crystal, space group, case, method, remark, result, experiment
Ir3B2, Imma, "-1.5% uniaxial strain along [001], other dimensions held", r²SCAN, -, "density of states within about 0.2 eV of the Fermi level 0.333 states/eV per atom; energy relative to the unstrained cell 5.005 meV/atom; uniaxial stress, positive in tension -9.035 GPa", -
rhombohedral Nb4Mo2Co7, #160, +2.4% biaxial strain parallel to (0001), PBEsol, -, lattice constant a 4.881 Å; lattice constant c 25.09 Å; density 9.393 g/cm³; mean distance to the nearest neighbour 2.469 Å; shortest distance from Nb to its first shell of neighbours 2.519 Å; longest distance from Nb to its first shell of neighbours 3.090 Å, -
AgYIn2I6, R3, on the lattice of KYIn2I6, PBEsol, -, hole mass (harmonic mean over directions) 1.168 m_e, -
Cd2As3I, C2/c, "+2% biaxial strain in the (010) plane, other dimensions held", HSE06@PBE, -, theoretical smallest direct gap 1.679 eV, -
orthorhombic Ga4BPAs4, #44, "(100) in-plane biaxial strain of +2%, no out-of-plane cell relaxation", PET-OMAD-S (machine-learned potential), -, "energy relative to the unstrained cell 9.040 meV/atom; mean in-plane stress, positive in tension 3.462 GPa", -
orthorhombic Na2SiAsP, #46, -, HSE06, -, density 2.600 g/cm³; mean distance to the nearest neighbour 2.541 Å; lattice constant a 6.132 Å; lattice constant b 11.46 Å; lattice constant c 6.541 Å; mean distance from the Na site to its 10 nearest neighbours 3.276 Å, -
double perovskite LiLa2NbO6, -, -, HSE06, -, lattice constant a 5.602 Å; lattice constant b 5.797 Å; lattice constant c 9.682 Å; density 6.106 g/cm³; mean distance to the nearest neighbour 2.076 Å; β of the conventional cell 125.0 °, "a = 5.616, b = 5.767 Å (293 K, neutron powder diffraction, on the paper's own axes)"
wurtzite MgTe, P63mc, +5.4% shear strain between [1-100] and [11-20], HSE06, -, electron effective mass 0.18 electron masses, -
tetragonal NaBiS2, #141, "+1% strain along [110], no Poisson relaxation", r²SCAN, -, "energy relative to the unstrained cell 0.733 meV/atom; uniaxial stress, positive in tension 1.074 GPa", -
orthorhombic TiRhPtCu, #47, 1.5 GPa, HISS, -, volume 14 Å³ per atom, -
tetragonal TiAuAg, #107, in the ScAuAg lattice, PBEsol, -, magnetic moment 0.1 μB per atom, -
tetragonal Ti8W, #139, -, PET-OMAD-S (machine-learned potential), -, lowest optical phonon at the zone centre (negative if imaginary) -96.12 cm⁻¹, -
monoclinic CdV2S6, #12, in the MnV2S6 lattice, rev-vdW-DF2, doubtful, density of states within about 0.2 eV of the Fermi level 0.436 states/eV per atom, -
monoclinic Li4CdN2, #12, +1.2% biaxial strain parallel to (0001), r²SCAN+D4, -, volume 11 Å³ per atom, -
Al2SeS, P21/m, -, r²SCANh, -, theoretical smallest direct gap 2.794 eV, -
C12H12Br2Cl2CuN2, P-1, +3% biaxial strain in the (001) plane, BEEF-vdW, -, magnetic moment 0.0 μB per atom, -
orthorhombic MoAu2, #63, -, HSE06, -, theoretical band gap 0.0 eV, -
orthorhombic La2CoFeSi4, #38, -, PET-OMat-S (machine-learned potential), -, lowest optical phonon at the zone centre (negative if imaginary) 106.9 cm⁻¹, -
reidite (ZrSiO4), I41/a, "+1.5% biaxial strain in the (110) plane, other dimensions held", rigid-ion Morse (force field), -, "energy relative to the unstrained cell 8.158 meV/atom; mean in-plane stress, positive in tension 8.367 GPa", -
trigonal ordered In0.5Al0.5N, #156, -, HSE06, -, electron effective mass 0.20 electron masses, -
tetragonal Sc4Mn4PbSi3, #107, FM ordering, PBEsol, -, lattice constant a 5.425 Å; lattice constant c 13.51 Å; density 5.775 g/cm³; mean distance to the nearest neighbour 2.559 Å, -
monoclinic O2IF, #9, -, HSE06+D3, doubtful, electron effective mass 0.71 electron masses, -
orthorhombic ordered Si0.5Ge0.5, #58, in the SiSn lattice, r²SCAN, -, shear modulus (Hill average) 40.96 GPa; Young's modulus (Hill average) 73.62 GPa; longitudinal speed of sound in a polycrystal 4.925 km/s; transverse speed of sound in a polycrystal 3.639 km/s; elastic Debye temperature 388.7 K, -
orthorhombic Ni3Se, #63, -, MACE-MPA-0 (machine-learned potential), -, volume 12 Å³ per atom, -
monoclinic MgIn2Se2S2, #5, -, MS2, -, theoretical smallest direct gap 1.800 eV, -
monoclinic C14H12F4Br2N2, #14, -, rVV10, -, bulk modulus 13 GPa, -
Pb5Sn2S7, C2/m, at 2 GPa, PBEsol, -, reflectance at 589 nm 51.02 %; refractive index at 589 nm 5.013; extinction coefficient at 589 nm 2.187; refractive index at 193 nm 0.994; extinction coefficient at 193 nm 1.670, -
In, I4/mmm, +3% uniaxial strain along [001], PBEsol+D3, "doubtful: the k-mesh, or the interpolation on it, may be too coarse", "energy relative to the unstrained cell 2.988 meV/atom; uniaxial stress, positive in tension 1.245 GPa", -
tetragonal BaAgGa3, #107, applied [001]–[100] shear of +2.25%, AM05, -, density of states within about 0.2 eV of the Fermi level 0.416 states/eV per atom, -
monoclinic C3H9ClSi, #11, 1.5 GPa, HSE06+D3, doubtful, hole mass (harmonic mean over directions) 1.681 m_e, -
trigonal MgCuS2, #156, -, SCAN+rVV10, -, theoretical band gap 0.0 eV, -
tetragonal MgAuZn2Ge, #107, -, PBEsol, -, formation energy -0.2 eV per atom, -